NaTeOF5 (space group P1); HSE06; calculated smallest valence-to-conduction band separation at the same k-point: 4.83 eV; calculated band gap with SOC: 4.83 eV
Li8Cd4InSn2SbTe16 (space group Pm); HSE06; calculated smallest valence-to-conduction band separation at the same k-point: 1.02 eV
Lu3AlO6 (space group R-3); HSE06; calculated smallest valence-to-conduction band separation at the same k-point: 6.31 eV
InGaN2 (space group Pna21); HSE06; calculated smallest valence-to-conduction band separation at the same k-point: 1.76 eV; calculated band gap with SOC: 1.75 eV; crystallographic density Dx: 6.66 g/cm³; decomposition energy ΔEd (compound minus competing phases): 54 meV per atom; vs experimental value: In0.5Ga0.5N (alloy, wurtzite, P63mc): band gap 1.75 eV (film, 295 K, optical absorption)
Gd2O2Te (space group I4/mmm); r²SCAN+rVV10; calculated smallest valence-to-conduction band separation at the same k-point: 2.04 eV
EuAg12Cd5Sn5SiTe12Se12 (space group C2); HSE06; calculated smallest valence-to-conduction band separation at the same k-point: 0.65 eV
AgCu2TaTe4 (space group P-42m); HSE06; calculated smallest valence-to-conduction band separation at the same k-point: 2.25 eV; calculated band gap with SOC: 1.54 eV
Li5Ru4O12 (space group P2/m); HSE06; calculated smallest valence-to-conduction band separation at the same k-point: 1.72 eV